Computed values

HSE gives monoclinic LiMo$_{2}$NS$_{3}$ (space group Pm, #6) a calculated band gap of 0.92 eV.

r²SCAN gives hexagonal CoS (space group P6$_{3}$mc, #186) a volume of 17.9 Å³ per atom. Experimentally, CoS (P63/mmc) has a volume of 12.66 Å³/atom (diffraction).

r²SCAN gives tetragonal Zr$_{4}$GaP (space group I422, #97) a volume of 19.4 Å³ per atom.

r2SCAN+rVV10 predicts that rhombohedral GeSbI$_{2}$ (space group R$\bar{3}$m, #166) has a calculated band gap of 0.13 eV.

r²SCAN predicts that rhombohedral CuS (space group R$\bar{3}$m, #166) has a volume of 17.4 Å³ per atom. As measured, CuS (P63/mmc) has a volume of 17.01 Å³/atom (diffraction).

HSE06+D3 gives rhombohedral Cs$_{2}$LaBiSe$_{4}$ (space group R$\bar{3}$m, #166) a calculated least direct gap of 2.05 eV, a density of 5.81 g/cm³ and an energy above competing phases of 5 meV/atom.

r²SCAN predicts that trigonal LiBO$_{2}$ (space group P3$_{1}$21, #152) has a magnetic moment of 0.00 μB per atom.

r2SCAN+D3 predicts that GdBi3O4Cl4 (space group Pmm2) has a largest atomic moment of 6.88 μB, a magnetisation of 0.00 T and a lead of parallel spins over the best other order of -1 meV per magnetic atom.

r²SCAN gives tetragonal Ag$_{2}$Ba$_{2}$MnO$_{2}$Se$_{2}$ (space group I4/mmm, #139) a formation energy of -1.68 eV per atom.

r²SCAN predicts that monoclinic Rb$_{2}$MnFeS$_{4}$ (space group C2, #5) (remark: the magnetic order is undecided) has a magnetic moment of 0.00 μB per atom.

r2SCAN+rVV10 gives triclinic Na$_{2}$Fe$_{2}$Cl$_{9}$ (space group P$\bar{1}$, #2) a formation energy of -1.29 eV per atom.

r2SCAN+U predicts that K2CrO4 (space group Fd-3m) has a calculated least direct gap of 3.30 eV.

r²SCAN predicts that rhombohedral Gd$_{7}$Lu$_{2}$O$_{3}$N$_{7}$ (space group R3m, #160) has a volume of 14.8 Å³ per atom.

r²SCAN gives ZrVCo4Ga2 (space group P4/mmm) a density of 8.35 g/cm³, an energy above competing phases of 6 meV/atom, a cohesive energy of 4.74 eV/atom and a states at Fermi level of 0.23 per eV per atom.

the learned potential PET-MAD, at its own relaxed structure and not DFT's predicts that tetragonal Hf$_{2}$W$_{2}$SiH$_{5}$ (space group P4/nmm, #129) has a volume in a learned potential, at its own relaxed structure of 9.79 Å³ per atom, a formation energy in a learned potential, at its own relaxed structures of -0.322 eV per atom and an energy above rivals in a learned potential, at its own relaxed structures of 69 meV per atom.

r2SCAN+U+rVV10 predicts that orthorhombic VF$_{3}$ (space group Imma, #74) has a magnetic moment of 0.00 μB per atom.

r2SCAN+U gives tetragonal CeVO$_{4}$ (space group I4$_{1}$/amd, #141) (remark: the magnetic order is undecided) a magnetic moment of 0.17 μB per atom.

r2SCAN+rVV10 predicts that Cs2Au2BrCl5 (space group Cmmm) has a density of 5.09 g/cm³, an energy above competing phases of 1 meV/atom and a cohesive energy of 2.99 eV/atom.

r²SCAN predicts that tetragonal BaAl$_{2}$S$_{4}$ (space group P4/nbm, #125) has a magnetic moment of 0.00 μB per atom.

GGA-PBE gives tetragonal Pb$_{4}$O$_{3}$Br$_{2}$ (space group P4$_{2}$/mcm, #132) a formation energy of -1.05 eV per atom.

HSEsol predicts that orthorhombic ZnBe$_{2}$Pt$_{2}$S$_{5}$ (space group Imm2, #44) has a calculated band gap of 2.20 eV.

r2SCAN+U gives tetragonal Sr$_{2}$CrF$_{6}$ (space group I4/mmm, #139) a calculated least direct gap of 1.96 eV.

HSE predicts that orthorhombic Sr$_{2}$MgAs$_{2}$ (space group Cmc2$_{1}$, #36) has a calculated least direct gap of 1.88 eV.

r2SCAN+U gives monoclinic CoMoCl$_{5}$ (space group C2/m, #12) a calculated least direct gap of 2.70 eV.

r²SCAN predicts that triclinic Cs$_{3}$Ag$_{3}$F$_{13}$ (space group P1, #1) has a magnetic moment of 0.00 μB per atom.

r2SCAN+rVV10 predicts that K4Mn2SnAs4 (space group I-42m) has a magnetic moment of 0.00 μB per atom.

r2SCANh predicts that rhombohedral CsK$_{2}$Na$_{2}$Lu$_{5}$O$_{10}$ (space group R$\bar{3}$m, #166) has a magnetic moment of 0.00 μB per atom.

r²SCAN predicts that orthorhombic NbW$_{5}$B$_{4}$ (space group Pmm2, #25) (no spin) has a volume of 11.7 Å³ per atom.

r2SCAN+rVV10 predicts that Re3Te4Cl (space group P-1) has a calculated band gap of 0.61 eV.

r2SCAN+rVV10 predicts that orthorhombic LiAg$_{2}$SI (space group Fmm2, #42) has a formation energy of -0.56 eV per atom.

r²SCAN gives tetragonal CeMgOsSi (space group P4/nmm, #129) a magnetic moment of 0.00 μB per atom.

GGA-PBE gives VMnB (space group P-62m) a formation energy of -0.61 eV per atom.